Simulation summary

chalcopyrite ZnSnAs2(110) (I-42d, #122), slab thickness = 6.2 Å
functional: r²SCAN
calculated direct band gap: 0.690 eV
expt.: bulk ZnSnAs2 (chalcopyrite, I-42d): band gap = 0.73 eV (at Γ)

InGaSe2 (P6_3mc, #186), isolated sheet, 2-layer stack
functional: LDA+SOC
calculated direct band gap: 0.926 eV

MoSeTe (Pmma), sheet, 1 layer
functional: HSE06@PBE
calculated direct band gap: 1.757 eV

GeTi2O6(001) (C2, #5), slab thickness = 5.9 Å
functional: GGA-PBEsol
calculated direct band gap: 3.431 eV

Ge2SbAlSe5 (P3m1, #156)
functional: HSE
calculated direct band gap: 0.902 eV

SnSiO4(001) (P-42_1m, #113), slab thickness = 11.9 Å
functional: r2SCAN+D3(BJ)-ATM
calculated direct band gap: 0.538 eV

cubic diamond (C), (110)-oriented surface, 5.0 Å film with H-terminated surfaces
functional: HSE06@PBE
calculated direct band gap: 3.170 eV
expt.: bulk C (diamond, Fd-3m): smallest direct gap = 7.5 eV (approximate)

YTaO4(100) (P2_1, #4), slab thickness = 10.2 Å
functional: HSE06@PBE
calculated direct band gap: 4.814 eV
expt.: bulk YTaO4 (C2/c): optical gap = 5.0 eV (single crystal, absorption edge from Tauc plots of polarized transmittance)

WMo3O12 (Cm)
functional: HSE06@PBE
calculated direct band gap: 4.079 eV

MgO (Fm-3m), (110) surface, 22.5 Å film
functional: WC
calculated direct band gap: 2.205 eV
expt.: bulk MgO (Fm-3m): band gap = 7.7 eV (direct, optical)

hexagonal WSi2
functional: r²SCAN
remark: doubtful: the gap is so narrow that the bands may be crossed or inverted
calculated direct band gap: 0.810 eV

CuBiS2 (Pnma), (100) surface, 15.4 Å film
functional: PBEsol+D3
calculated direct band gap: 0.599 eV
expt.: bulk CuBiS2 (Pnma): band gap = 1.65 eV

Al3PAs2(010) (Imm2, #44), slab thickness = 6.0 Å
functional: HSE06@PBE
calculated direct band gap: 1.214 eV

anti-Ruddlesden–Popper Ca4As2O(100), slab thickness = 11.2 Å
functional: r2SCAN+rVV10
remark: doubtful: the gap is so narrow that the bands may be crossed or inverted
calculated direct band gap: 0.142 eV

MgCd2S3 (Imm2)
functional: HSE06@PBE
calculated direct band gap: 2.662 eV

Ga2NAs (P3m1), (11-20) surface, 9.0 Å film
functional: HSE
calculated direct band gap: 0.970 eV

Mg2Zn3O5 (C2/m), (100) surface, 6.8 Å film
functional: GGA-PBE
calculated direct band gap: 1.928 eV
expt.: Zn0.6Mg0.4O (alloy, wurtzite, P63mc): optical gap = 4.35 eV (film, 298 K, approximate, excitonic absorption edge, barrier layers, optical transmittance)

rh-In2O3(0001), slab thickness = 9.7 Å
functional: PBEsol+D3(BJ)
calculated direct band gap: 1.435 eV
expt.: bulk In2O3 (cubic bixbyite, Ia-3): optical gap = 3.75 eV

1T-HfSe2, isolated sheet, 1 layer thick
functional: HSE06@PBE
calculated direct band gap: 2.420 eV
expt.: bulk HfSe2 (1T, P-3m1): smallest direct gap = 2.02 eV (reflectivity)

GeSiO4(010) (Cmmm, #65), slab thickness = 15.3 Å
functional: GGA-PBE
calculated direct band gap: 1.940 eV

In2AlP2Sb (Imm2), (100) surface, 4.2 Å film
functional: PBEsol+D3(BJ)
calculated direct band gap: 1.497 eV

wurtzite GaN
functional: HSE06@PBE
calculated direct band gap: 2.919 eV
expt.: band gap = 3.5 eV (bulk)

CdS(10-10) (P6_3/mmc, #194), slab thickness = 9.9 Å
functional: HSE06@PBE
calculated direct band gap: 1.423 eV
expt.: bulk CdS (wurtzite, P63mc): band gap = 2.5 eV (bulk)

ReSTe (F-43m, #216)
functional: RPBE
remark: doubtful: the gap is so narrow that the bands may be crossed or inverted
calculated direct band gap: 0.680 eV

Mg2ZnO3(001) (Immm, #71), slab thickness = 9.1 Å
functional: GGA-PBE
calculated direct band gap: 1.354 eV

InAlSb2(11-20) (R3m, #160), slab thickness = 9.1 Å
functional: HSE06@PBE
calculated direct band gap: 1.485 eV

HfTiO4(001) (P2_1/c, #14), slab thickness = 10.4 Å
functional: GGA-PBE
calculated direct band gap: 2.692 eV

GaAlAs2(010) (Pmc2_1, #26), slab thickness = 13.8 Å
functional: PBE0@PBE
calculated direct band gap: 2.572 eV

BN (P-6m2), sheet, 3 layers
functional: DFT-LDA
calculated direct band gap: 4.359 eV
expt.: BN (hexagonal (h-BN), P63/mmc): smallest direct gap = 6.4 eV (film, 300 K, photocurrent spectroscopy)

LiGaS2 (P3m1), (11-20) surface, 7.6 Å film
functional: PBE0@PBE
calculated direct band gap: 3.856 eV
expt.: bulk LiGaS2 (Pna21): band gap = 3.93 eV (300 K, optical absorption)

Y2O3 (R-3c, #167)
functional: HSE
calculated direct band gap: 6.161 eV
expt.: Y2O3 (cubic, Ia-3): band gap = 5.6 eV

Ge2Si5C (I-4), (100) surface, 5.3 Å film
functional: SCAN
calculated direct band gap: 0.897 eV